Simulation summary

Formula & Symmetry & Case & Method & Remark & Result & measured \\
\hline
ordered GeS$_{0.5}$Te$_{0.5}$ & R3m, no. 160 & -0.5% biaxial strain in the (0001) plane & GLLB-SC & - & average electron effective mass 0.32 m₀ & - \\
BAl$_{3}$As$_{4}$ & R3m, no. 160 & - & DFT-PBEsol & without LO-TO splitting & maximum zone-center phonon frequency (no LO-TO splitting) 625 cm⁻¹ & - \\
TaVN & P3m1, no. 156 & - & DFT-PBEsol & - & crystallographic density D$_{x}$ 11.53 g/cm3; average nearest-neighbor distance ⟨d$_{NN}$⟩ 2.049 angstrom; unit cell dimension a 2.985 angstrom; c 4.592 angstrom; average of the 6 shortest interatomic distances from the N site 2.072 angstrom & - \\
cubic potassium tantalate & - & at 10 GPa & LAK & - & average electron effective mass 0.43 m₀ & KTaO3 (Pm-3m): electron mass = 0.5 m_e (density-of-states, degenerate n-type, Schottky barrier tunnelling) \\
Al2SbAs & P-4m2 & - & PET-OMAD-S (machine-learned potential) & - & speed of sound (shear waves, polycrystal) 2.854 km s⁻¹; θ$_{D}$ from elastic constants 319.3 K & - \\
BAlP$_{2}$ & P3m1, no. 156 & - & DFT-PBEsol & - & mean atomic volume 15.8 A^3/atom & - \\
YGa$_{2}$ & P6/mmm, no. 191 & +2.4% biaxial strain in the (0001) plane & DFT-PBEsol & - & computed VBM–CBM gap 0.00 eV & unstrained YGa2 (C32, P6/mmm): band gap = 0 eV (a metal, no gap) \\
TaTiMo$_{2}$ & Fm$\bar{3}$m, no. 225 & - & PET-MAD-S 1.6 (machine-learned potential) & - & lowest zone-center optical phonon frequency (negative if imaginary) 177.4 cm⁻¹ & - \\
Ru$_{5}$Rh & R32, no. 155 & - & DFT-PBEsol & - & ρλ product along [001] 4.371 10⁻¹⁶ Ω m² & - \\
ordered Sn$_{0.25}$Si$_{0.75}$O$_{2}$ & Immm, no. 71 & - & DFT (r2SCAN) & - & computed VBM–CBM gap 4.39 eV & - \\
B1 lithium hydride & - & at 10 GPa & DFT-PBEsol & - & mean atomic volume 6.5 A^3/atom & LiH (Fm-3m) at ambient pressure: volume = 8.16 Å³/atom (diffraction) \\
rock-salt calcium sulfide & Fm$\bar{3}$m, no. 225 & - & DFT-PBE & - & directional harmonic mean hole mass ⟨1/m$_{h}$*⟩⁻¹ 0.489 m₀ & - \\